1. CePO4 in P21/c: optB88-vdW magnetic moment 0.17 μB/atom
2. KP3Si2 in C2/c, #15: rVV10 volume 22.9 Å³/atom [measured: volume = 22.44 Å³/atom (296 K, diffraction)]
3. Lu5Si3 in P63/mcm, #193: PBE lattice constant a 8.226 Å, lattice constant c 6.158 Å [measured: a = 8.21 Å]
4. GdN in Fm-3m, #225: rev-vdW-DF2 volume 15.3 Å³/atom [measured: volume = 15.62 Å³/atom (diffraction)]